Computed values

SbO(PO₄) in No. 15 by r2SCAN meta-GGA → V/N 12.5 A^3/atom; vs observed: volume = 12.35 Å³/atom (diffraction)
La₅Sn₂Bi₂ (100) surface in No. 64 by r2SCAN meta-GGA → electron work function 3.69 eV
Cd₂TeS in No. 122 by PBEsol, with the gap widened to HSE06's → electronic dielectric constant with a scissor shift to the HSE06 band gap 6.4, static permittivity εs (HSE06-corrected band gap) 10.1
Mg2V4O9 in P-1 by r2SCAN+U → bulk modulus 196 GPa
ScAl₂CON in No. 166 by an independent-particle absorption spectrum (r2SCAN, shifted to HSE06's gap) → computed absorption onset relative to the band gap 1.65 eV, birefringence Δn at 589 nm 0.038, refractive index at 589 nm 2.65
Sc4ZrN4 in I4/m by isotropic Eliashberg theory in PBEsol → isotropic Migdal–Eliashberg critical temperature 0.0 K
Mg₂Ni₃O₈ in No. 166 by r2SCAN+U → V/N 10.3 A^3/atom
ZnAlAsSe in Cc by HSE06 hybrid DFT → computed smallest direct gap 2.54 eV
beta1-NiZn in No. 123 by r2SCAN meta-GGA → total magnetic moment per atom 0.00 Bohr magnetons per atom
Cs₂HgSbBr₆ (110) surface in No. 225 by r2SCAN+rVV10 → surface energy per unit area 0.17 J m⁻²
Sc₃AlO₆ (11-20) surface in No. 148 by r2SCAN+rVV10 → surface energy per unit area 1.86 J m⁻²
TaVC in No. 156 by r2SCAN meta-GGA → V/N 12.4 A^3/atom